Calculated properties

- monoclinic Hf₄Zr₂C₅N (space group C2, No. 5): MACE-MPA-0 (machine-learned potential) volume per atom 12.6 Å^3/atom
- cubic SnPd₂Li (110) surface (space group Fm3̄m, No. 225), 8.9 Å thick film: DFT-LDA density of states within about 0.2 eV of the Fermi energy 0.400 states/eV per atom
- cubic Hf₄C₃N (space group Pm3̄m, No. 221), neutral vacancy on the Hf sublattice (V_Hf) (next to 4 C and 2 N), 32-atom supercell, elemental reference states: DFT (r2SCAN) energy of formation 6.81 eV
- orthorhombic LiCl (space group Immm, No. 71), neutral vacancy on the Cl sublattice (V_Cl), (110) biaxial strain ε = -2%, 32-atom cell, Li-rich limit: PBEsol+D3(BJ) (remark: doubtful: it includes the strain energy of another functional's geometry) energy of formation 0.97 eV
- hexagonal InTe (space group P6₃/mmc, No. 194): MACE-MPA-0+D3(BJ) (machine-learned potential) volume per atom 35.3 Å^3/atom; vs observed: InTe (Fm-3m): volume 29.22 Å³/atom (diffraction)
- tetragonal AuPd₆Mg (space group P4/mmm, No. 123): DFT-LDA density of states within about 0.4 eV of the Fermi energy 0.886 states/eV per atom
- orthorhombic VWC₂ (space group Pmm2, No. 25): DFT (r2SCAN) (remark: doubtful: it includes the strain energy of another functional's geometry) heat of formation -0.16 eV per atom
- Al3InSb4 (space group Pm-3m): RPBE (remark: doubtful: it includes the strain energy of another functional's geometry) alloy formation enthalpy from the Fm3̄m parent compounds InSb and AlSb 33.15 meV/atom